DFT results

compound; space group; system; method; remark; result; experiment
TlCrF6; R-3; -; LDA; -; net magnetic moment μ 0.38 μB/atom; -
Ga3In5P8; C2/m; -; HSE06; -; theoretical bandgap energy 0.00 eV; -
NbMo2TiTe8; Pmm2; -; BEEF-vdW; -; N(E) within ~0.4 eV of E_F 0.669 states/eV per atom; -
Al6Ba4O12S; I-43m; -; PBEsol; without LO-TO splitting; ω_max(Γ) 930 cm⁻¹; -
Bi2MgO4; C2/m; -; r2SCAN0+SOC; -; theoretical smallest direct gap 4.321 eV; -
ZnIr2V; P4/mmm; -; vdW-DF-cx; -; ΔE_f -0.45 eV/atom; -
Ru3CoMn2Ca3Sb6; F222; -; MACE-MPA-0 (machine-learned potential); -; "isotropic shear modulus μ (Hill approximation) 22.53 GPa; Young's modulus (Voigt–Reuss–Hill average) 61.59 GPa; polycrystalline Poisson's ratio ν (Hill average) 0.367; longitudinal acoustic velocity (polycrystalline average) 3.955 km/s; transverse elastic wave velocity in the polycrystal 1.813 km/s; Debye temperature (elastic) 219.2 K"; -
Cu2SiSe3; Cm; -; optB86b-vdW; -; average volume per atom 21.0 Å3/atom; -
Zn2Ti6C; Fm-3m; -; r2SCAN; -; average volume per atom 15.2 Å3/atom; -
MgHg5Te6; P3m1; +1% uniaxial strain along [11-20]; r2SCAN; -; "elastic strain energy 0.337 meV per atom; σ (uniaxial, tension positive) 0.335 GPa"; -
Zr3Ti2Si3; Cmcm; +1% biaxial strain in the (100) plane; PET-OMat-S (machine-learned potential); -; average volume per atom 18.1 Å3/atom; -
BiGaIr2Nb2; I-42d; in the unit cell of Nb2Co2GaBi; HSE06; -; "nearest-neighbor distance averaged over all atoms 2.484 Å; ⟨d_NN⟩ (Ir site, 8-fold coordination) 2.531 Å"; -
ZnCa4Se5; R-3m; -; vdW-DF-cx; doubtful: it includes the strain energy of another functional's geometry; ΔE_f -1.84 eV/atom; -
Pb2Cd2SeTe3; Fmm2; -; PBEsol; -; ΔE_f -0.25 eV/atom; -
Hg2Cd5STe6; Cm; biaxially strained by -2.4% in the (001) plane; HSE06; -; "maximum first-shell Te–neighbour separation r_max 2.851 Å; out-of-plane strain ε_⊥ for the (001) orientation 2.781 %"; -
C2HgN2Se2; C2/m; -; HSE06+D3; -; "theoretical smallest direct gap 3.138 eV; hole eff. mass (directional harmonic avg.) 1.122 m₀"; -
LiICl2; P6_3/mmc; under 2 GPa pressure; WC; -; "lowest photon energy hν with α ≥ 10 μm⁻¹ 3.273 eV; power reflection coefficient at 589 nm 17.15 %; refractive index n (λ = 589 nm) 2.411; optical extinction coefficient at a wavelength of 589 nm 0.070; refractive index n (λ = 193 nm) 1.638; optical extinction coefficient at a wavelength of 193 nm 0.256"; -
Ni3Ti5; Im-3m; -; vdW-DF; -; theoretical bandgap energy 0.00 eV; -
Cd6SSeTe4; P-3m1; -; MACE-MPA-0 (machine-learned potential); -; ΔE_f -0.35 eV/atom; -
Ga4AgCuPt2; Pm; -; PBEsol; -; lowest optical-branch frequency at the BZ center (negative for an imaginary mode) 64.01 cm⁻¹; -
Ca2Sr2Sb2Se; I4/mmm; -; HSE06; -; theoretical bandgap energy 1.32 eV; -
Cd2AgPt3; P4/mmm; -; PET-OMAD-S (machine-learned potential); -; "isotropic shear modulus μ (Hill approximation) 49.11 GPa; Young's modulus (Voigt–Reuss–Hill average) 134.0 GPa; elastic stiffness c11 227.1 GPa; elastic stiffness c12 109.1 GPa; elastic stiffness c13 151.8 GPa; elastic stiffness c33 204.5 GPa"; -
Na2ZrF6 (sodium hexafluorozirconate); P-31m; -; HSE06; -; theoretical smallest direct gap 9.401 eV; -
NiCaSi2; R-3m; -; HSE06; doubtful: differences from other cells or methods may come from unequal k-meshes, smearings or other settings; "isotropic shear modulus μ (Hill approximation) 51.85 GPa; Young's modulus (Voigt–Reuss–Hill average) 130.4 GPa"; -
Fe3CrV8; C2/m; -; PBEsol; -; ⟨d_NN⟩ (Fe site, 8-fold coordination) 2.473 Å; -
VCrPt6; P4/mmm; -0.75% biaxial strain in the (001) plane; r2SCAN; -; theoretical bandgap energy 0.00 eV; -
ZnAs2F12; P-1; at 1.5 GPa; r2SCAN+D3(BJ); -; theoretical bandgap energy 5.23 eV; -
SrZnO2 (strontium zinc oxide); P4/mmm; -; LDA; -; theoretical bandgap energy 0.00 eV; SrZnO2 (Pnma): band gap 3.95 eV (nanostructure, optical absorption edge)
CuFeBr2I2; P1; +2% biaxial strain in the (010) plane; HSE06; -; "hole eff. mass (directional harmonic avg.) 2.471 m₀; max. atomic spin moment m_s 3.933 Bohr magnetons; elastic strain energy 1.255 meV per atom; direction-averaged in-plane stress σ_ip (positive for tension) 0.258 GPa"; -
Fe2Ca3O6; R-3c; -; MACE-MPA-0 (machine-learned potential); -; incompressibility 117 GPa; -
ZnTeSe4; P2/c; -; PBEsol; -; "mass density 5.303 g/cc; nearest-neighbor distance averaged over all atoms 2.421 Å; a-axis length 5.441 Å; lattice parameter b 9.041 Å; cell length c 6.642 Å; conventional unit cell angle β 102.7 deg"; -
Ni3Pt3Ti2; Pmmm; uniaxial strain ∥ [010]: +1%; r2SCAN; -; "elastic strain energy 0.917 meV per atom; σ (uniaxial, tension positive) 2.451 GPa"; -